C4H18B12 (C2/c): calculated and measured properties

Volume. Calculations give 8.4 Å³/atom with r2SCAN+rVV10. Measurements give 9.13 Å³/atom (296 K, diffraction).